At the non-SCC DFTB (tight binding) level, beta-Si3N4 (remark: without LO-TO splitting) shows a highest zone-center phonon frequency of 1150 cm⁻¹. Experiment gives it a highest zone-centre phonon of 1047 cm⁻¹ (Raman).
According to r²SCAN, ordered Sc0.75In0.25N (C2/m) has a formation energy of -1.62 eV per atom.
According to r²SCAN, AlBAsSb (R3m) (biaxially strained by +1.5% in the (0001) plane) has a strain normal to the (0001) plane of -0.652 %.
At the rigid-ion Morse (force field) level, GeSi2O6 (C222) (+0.8% [001] uniaxial strain) shows a volume of 14.9 Å³ per atom.
According to MACE-MPA-0 (machine-learned potential), rhombohedral double perovskite TaBiBa2O6 (biaxially strained by +2% in the (0001) plane) has an energy relative to the unstrained cell of 9.279 meV/atom and a mean in-plane stress, positive in tension of 4.504 GPa.
According to EAM (force field), TiMo6Al (Pm-3) (+3% uniaxial strain along [111]) has an energy relative to the unstrained cell of 10.71 meV/atom and a uniaxial stress, positive in tension of 7.035 GPa.
At the SevenNet-0 (machine-learned potential) level, ScBiO3 (Pm-3m) (at 5 GPa) shows an enthalpy relative to the R3c structure of 326.7 meV/atom.
According to PBEsol, Ga2Ni3Ti3B (Amm2) has a calculated band gap of 0.00 eV.